Computed values

| compound | symmetry | functional | volume [Å³ per atom] | lab value |
|---|---|---|---|---|
| LaGdPt2Bi2 | P-4m2, no. 115 | DFT-r2SCAN | 26.7 | - |
| SnPb3Se4 | Pm-3m, no. 221 | optB88-vdW | 29.9 | - |
| KSn2AsBr2 | P-6m2, no. 187 | MACE-MPA-0 (machine-learned potential) | 32.5 | - |
| ZrTiSi2 | Pmn21 | MACE-MPA-0 (machine-learned potential) | 16.2 | - |
| TiO2 | Pnma, no. 62 | DFT-r2SCAN | 16.7 | TiO2 (P42/mnm): volume = 10.39 Å³/atom (diffraction) |
| ordered SnS0.6Se1.4 | Cm, no. 8 | PET-OMAD-S+D3(BJ) (machine-learned potential) | 22.8 | - |
| ZrPtSi2 | Pmn2_1, no. 31 | PET-OMAD-S (machine-learned potential) | 15.4 | - |
| InAl2Sb3 | P3m1, no. 156 | PET-OMat-S (machine-learned potential) | 32.2 | - |